- monoclinic ordered ScTa₀.₅Nb₀.₅O₄ in P2, P2 ordering, 75% unlike pairs: PBEsol calculated band gap 3.7 eV
- hexagonal Ca₃FeN₃ in P6₃/m, ε_biax = +1% in the (0001) plane: PBEsol net moment 0.0 μB per atom
- zinc-blende Sn₀.₅Si₀.₅, ε_biax = -4.5% in the (111) plane: PET-MAD-S 1.6+D3(BJ) (machine-learned potential) volume 25 Å³ per atom
- orthorhombic ordered Zr₀.₅Ti₀.₅Si₂ in F222, +2% uniaxial strain parallel to [001]: PET-MAD-S 1.6 (machine-learned potential) volume 16 Å³ per atom
- SiO2 in P212121: PBE calculated smallest direct gap 5.617 eV [observed: SiO2 (P42/mnm): optical gap 8.75 eV (single crystal, 290 K, optical absorption threshold)]
- hexagonal ordered W₀.₅Mo₀.₅O₂ in P6̄m2, +1% uniaxial strain parallel to [11̄00]: LDA volume 11 Å³ per atom
- half-Heusler LiAuSb: r2SCAN density of states at the Fermi level 0.407 states/eV per atom, mean Fermi velocity 8.391 10⁵ m/s
- monoclinic ordered Zn₀.₅Cd₀.₅Sc₂Se₄ in C2: PET-MAD-S 1.6 (machine-learned potential) energy of formation -1.4 eV per atom
- SnGeO4 in Cmmm: GW (G₀W₀@PBEsol) calculated band gap 2.7 eV
- trigonal Ag₂CuSn in P3m1, at 2.5 GPa: PET-OMAD-S (machine-learned potential) volume 17 Å³ per atom
- orthorhombic TaNbO₅ in Pmc2₁, uniaxial [100] strain of -4.5%, laterally clamped: PBE hole mass (harmonic mean over directions) 1.628 m_e
- tetragonal ordered HfGe₀.₅Si₀.₅O₄ in I4̄, +3% uniaxial strain parallel to [100]: PBEsol (remark: doubtful: the k-points may have missed a band edge, or a crossing of bands) mean electron mass 1.22 electron masses
- trigonal Hf₂ZrSe₆ in P3̄1m: LDA (remark: doubtful: the gap is so narrow that the bands may be crossed or inverted) calculated smallest direct gap 1.054 eV
- trigonal SnSi₂Ge₃ in P3m1, uniaxial [0001] strain of +1%, laterally clamped: SevenNet-l3i5 (machine-learned potential) (remark: without LO-TO splitting) top optical phonon 328 cm⁻¹
- orthorhombic Nb₃WSe₈ in Imm2: GFN1-xTB (tight binding) (remark: doubtful: this method may have relaxed the cell to another structure than the given one; without LO-TO splitting) top optical phonon 263 cm⁻¹
- monoclinic RbH₂PO₃Te in Cm: PBEsol elastic Debye temperature 243.6 K